Simulation summary

With DFT (PBEsol), we obtain for NiMnF₄ in Cmmm a net moment of 0.50 μB per atom.
Calculations on MoWNb in I4mm with DFT (PBE) yield a density of states within about 0.2 eV of the Fermi level of 0.420 states/eV per atom and a mean Fermi velocity of 8.196 10⁵ m/s.
Calculations on sodium monosulfide in P6₃/mmc with DFT (PBE) yield a lattice constant a of 4.683 Å, a density of 2.054 g/cm³ and a mean distance to the nearest neighbour of 2.860 Å. Experiment gives Na2S (cubic, Fm-3m) a density of 1.856 g/cm³ (287 K).
With DFT (PBE), we obtain for BaSrHf2O6 in P4/mmm (+2% uniaxial strain along [010], other dimensions held) a mean distance to the nearest neighbour of 2.257 Å, a shortest distance from Hf to its first shell of neighbours of 2.055 Å and a longest distance from Hf to its first shell of neighbours of 2.114 Å.
With PBE+D3(BJ), we obtain for Li in Fm-3m a volume of 18.9 Å³ per atom. As measured, it has a volume of 21.35 Å³/atom (diffraction).
Calculations on Rb2DyCuCl6 in Fm-3m with DFT (PBEsol) yield a density of 3.854 g/cm³, a mean distance to the nearest neighbour of 2.706 Å, a lattice constant a of 10.17 Å and a mean distance from the Rb site to its 12 nearest neighbours of 3.595 Å.
With PET-OMat-S (machine-learned potential), we obtain for SnMg₂Cd in F-43m a lowest optical phonon at the zone centre (negative if imaginary) of 73.08 cm⁻¹.
Calculations on LaMnSbO in P4/nmm with DFT (PBE) (remark: not the ground state) yield an energy of formation of -1.65 eV per atom.
Calculations on Ti4HfCN4 in R3m (-0.75% biaxial strain in the (0001) plane) with GFN1-xTB (tight binding) yield an energy relative to the unstrained cell of 1.347 meV/atom and a mean in-plane stress, positive in tension of -3.474 GPa.
Calculations on SnTiBa₂O₆ in P4mm (-1% equibiaxial strain in (001)) with PET-OMAD-S (machine-learned potential) yield an energy relative to the unstrained cell of 2.608 meV/atom and a mean in-plane stress, positive in tension of -3.159 GPa.
With DFT (PBEsol), we obtain for ordered Ge₀.₅Sn₀.₅O₂ in P2₁/m an energy of formation of -1.67 eV per atom.
Calculations on AlZnScO₄ in R3m (+2% equibiaxial strain in (0001)) with DFT (PBEsol) yield a lowest optical phonon at the zone centre (negative if imaginary) of 109.4 cm⁻¹.
Calculations on AlFeLa₂O₆ in P4/mmm with RPBE (remark: doubtful) yield a net moment of 0.24 μB per atom.
Calculations on CoAg2Al in R-3m with EAM (force field) yield an elastic constant C44 of 38.65 GPa, a Poisson's ratio (Hill average) of 0.350, a longitudinal speed of sound in a polycrystal of 4.885 km/s, a transverse speed of sound in a polycrystal of 2.346 km/s and an elastic Debye temperature of 315.3 K.
Calculations on ZnHgSSe in R3m (uniaxial strain ε = -2.4% along [0001]) with DFT (PBE) yield a volume of 24.9 Å³ per atom.
With PBE+D3(BJ), we obtain for WVS3Se in P3m1 an energy of formation of -0.88 eV per atom.
Calculations on WC-type tungsten mononitride (uniaxial strain ε = -0.5% along [1-100]) with DFT (PBEsol) yield a mean transverse strain of 0.126 %.
With DFT-LDA, we obtain for CsCl-type caesium fluoride a calculated band gap of 6.05 eV. In experiments on CsF (Fm-3m), the band gap is 10.0 eV.
With AM05, we obtain for magnesium silicon nitride in R3m a calculated smallest direct gap of 1.468 eV. In experiments on MgSiN2 (Pna21), the smallest direct gap is 6.35 eV (film, optical transmittance).
Calculations on Ni₃PdGe₂Si₂ in Pm with DFT (PBEsol) yield a density of states within about 0.2 eV of the Fermi level of 0.295 states/eV per atom.
Calculations on Mg2ZnO3 in P-3m1 (-2.4% uniaxial strain along [0001]) with r2SCAN meta-GGA (remark: without LO-TO splitting) yield a top optical phonon of 642 cm⁻¹.
With DFT-LDA, we obtain for RhPtO4 in Cmmm a calculated band gap of 0.00 eV.
Calculations on WZ aluminium arsenide with r2SCAN meta-GGA yield a calculated smallest direct gap of 2.288 eV. In experiments on AlAs (F-43m), the smallest direct gap is 3.13 eV.
With PET-OMat-S (machine-learned potential), we obtain for Cu3Au-type Pt₃Ti (-0.5% equibiaxial strain in (110)) an energy relative to the unstrained cell of 1.003 meV/atom and a mean in-plane stress, positive in tension of -2.100 GPa.
Calculations on Al₂CuCo in R3m with EAM (force field) (remark: doubtful: it relaxed to a cell whose proportions differ from the given one's by over 8%) yield a lowest optical phonon at the zone centre (negative if imaginary) of 89.16 cm⁻¹.
Calculations on Ga2AlP2As in P3m1 (+1% uniaxial strain along [1-100]) with MACE-MPA-0 (machine-learned potential) yield an energy relative to the unstrained cell of 0.729 meV/atom and a uniaxial stress, positive in tension of 1.084 GPa.
Calculations on Sn₂CuAu in Imm2 with DFT (PBE) yield a volume of 21.6 Å³ per atom.
Calculations on SnTiS₄ in P3m1 (pressurized to 0.5 GPa) with PBE+D3(BJ) yield a volume of 20.3 Å³ per atom.
With DFT (PBE), we obtain for ZnHgPb₆Se₈ in P2/m (+2.4% equibiaxial strain in (001)) a calculated band gap of 0.81 eV.
With DFT (PBE), we obtain for HfSiO4 in P-3m1 (at 2 GPa) a lattice constant a of 5.501 Å, a lattice constant c of 10.17 Å, a density of 3.372 g/cm³, a mean distance to the nearest neighbour of 1.739 Å, a shortest distance from Si to its first shell of neighbours of 1.618 Å and a longest distance from Si to its first shell of neighbours of 1.659 Å. In experiments on HfSiO4 (phase not stated) at ambient pressure, the density is 6.97 g/cm³.
With MACE-MPA-0 (machine-learned potential), we obtain for VMnBa₂Sb₄ in I-4m2 (+1.5% equibiaxial strain in (001)) (remark: not the ground state) a volume of 31.1 Å³ per atom.
Calculations on MoGeC2 in P63mc (at 6 GPa) with DFT (PBE) yield a density of states at the Fermi level of 0.217 states/eV per atom.